* BiSb3Te6, As substituting for Te (site 1 of 6) in a sheet, 1 in 12: DFT-PBEsol electron work function 5.04 eV
* La3Pt3Bi4 in I-43d, neutral Pt vacancy, 40-atom cell, from the pure elements: DFT-PBEsol defect formation energy 1.14 eV
* Nb2C in P-3m1: DFT-PBE density of states within about 0.2 eV of the Fermi energy 0.471 states/eV per atom
* MgZnO2 in P4/mmm: DFT-HSE06 computed largest Eg near the Fermi energy 3.474 eV, computed energy gap between occupied and unoccupied states 3.474 eV [experiment: MgZnO2 (alloy, P63mc): band gap 4.5 eV (film)]
* Hf2SnGeO8 in Immm: DFT-PBEsol directional harmonic mean hole mass ⟨1/mh*⟩⁻¹ 1.637 mₑ, arithmetic mean of the Voigt and Reuss shear moduli 101.7 GPa, VRH Young's modulus 263.6 GPa, ω_max(Γ) of the simulation cell 783.8 cm-1, ΔE_mix vs. Cmmm HfGeO4 and Cmmm HfSnO4 3.934 meV/atom, isotropic Poisson ratio (VRH) 0.296
* In3GaO6 in R3, neutral O vacancy (site 2 of 2), 40-atom cell: HSE03 computed largest Eg near the Fermi energy 1.656 eV, computed energy gap between occupied and unoccupied states 1.656 eV
* romarchite (stannous oxide), two-dimensional (2D) nanosheet, 1 layer thick: r²SCAN+rVV10 ionisation energy 5.76 eV [experiment: SnO (P4/nmm): ionisation energy 4.65 eV (film, p-type, measured in air, photoelectron spectroscopy in air)]
* Co2NiSi6 in P-3m1, (11-20) surface plane, film 3.8 angstroms in thickness: DFT-PBE density of states within about 0.2 eV of the Fermi energy 0.512 states/eV per atom
* B2 RuTi, (110) surface plane, film 10.9 angstroms in thickness: DFT-PBE surface energy per unit area 2.58 J m⁻²
* silicon dioxide (SiO2) in Fddd, boron at the silicon position (BSi), 1 out of 12: DFT (LDA) computed largest Eg near the Fermi energy 5.254 eV, computed energy gap between occupied and unoccupied states 0.000 eV [experiment: undoped SiO2 (quartz, P3121): band gap 9.0 eV (approximate)]
* SrMgCuSb2 in P3m1, Si substituting for Sb (next to 1 Cu and 3 Mg), 1 in 12: DFT-PBE density of states within about 0.4 eV of the Fermi energy 0.463 states/eV per atom
* Cs2YAgCl6 in Fm-3m, copper at the silver position (CuAg), 1 out of 4: DFT (LDA) (remark: doubtful: it includes the strain energy of another functional's geometry) substitutional energy 0.26 eV
* MgCdSe2 in I-42d, (110) surface plane, film 4.2 angstroms in thickness: DFT-PBE (remark: doubtful: it includes the strain energy of another functional's geometry) surface energy per unit area 0.35 J m⁻²
* V2NbC3 in P-3m1, tungsten at the vanadium position (W_V), 12.5% W doping: DFT-PBE density of states within about 0.4 eV of the Fermi energy 0.493 states/eV per atom
* Ti8Al2C3N3 in P3m1: DFT-PBE a 3.040 Å, unit-cell parameter c 23.49 Å, mass per unit volume 4.549 g cm⁻³, average nearest-neighbor distance 2.199 Å, average distance from Al to its 12 nearest neighbors 2.953 Å
* ScIn2Y3Al6N12 in P31m: SCAN directional harmonic mean hole mass ⟨1/mh*⟩⁻¹ 1.271 mₑ
* aluminum trifluoride (AlF3) in Cmcm: HSE06@PBE computed largest Eg near the Fermi energy 9.997 eV, computed energy gap between occupied and unoccupied states 9.997 eV [experiment: AlF3 (R-3c): band gap 11.0 eV (approximate value)]
* rock-salt lead sulphide, (001) surface plane, film 11.8 angstroms in thickness: DFT-PBEsol ionisation energy 4.43 eV [experiment: PbS (Fm-3m): ionisation energy 5 eV (photoemission threshold)]
* dhcp palladium, (0001) surface plane, film 15.8 angstroms in thickness: DFT-PBEsol average nearest-neighbor distance 2.733 Å, distance between the top and bottom atomic planes of the slab 13.49 Å, shortest interatomic distance d_min 2.733 Å
* Ba2ZrTiO6 in Fm-3m: DFT-PBEsol volume 13.6 A^3/atom
* GeSi2C3 in P3m1: DFT-r2SCAN computed largest Eg near the Fermi energy 2.255 eV, computed energy gap between occupied and unoccupied states 2.255 eV
* titania (TiO2) in Pnma, (010) surface plane, film 3.8 angstroms in thickness: MACE-MPA-0 (machine-learned potential) surface energy per unit area 0.33 J m⁻² [experiment: TiO2 (rutile, P42/mnm): mean surface energy 2.2 J/m² (calorimetry)]
* CuBiOTe in P4/nmm, (100) surface plane, film 6.1 angstroms in thickness: DFT-r2SCAN electron work function 3.71 eV
* 6H-zinc(II) sulfide, (10-10) surface plane, film 7.8 angstroms in thickness: DFT-PBE CBM depth below vacuum 4.17 eV [experiment: ZnS (phase not stated): electron affinity 3.9 eV (300 K)]